First-principles data

PBEsol run on InTe in Fm-3m, #225 finished: volume = 29.2 Å³ per atom [experiment: volume = 29.22 Å³/atom (diffraction)]
PET-OMAD-S (machine-learned potential) run on InAlSb2 in R3m, +1% biaxial strain in the (0001) plane finished: volume = 32.2 Å³ per atom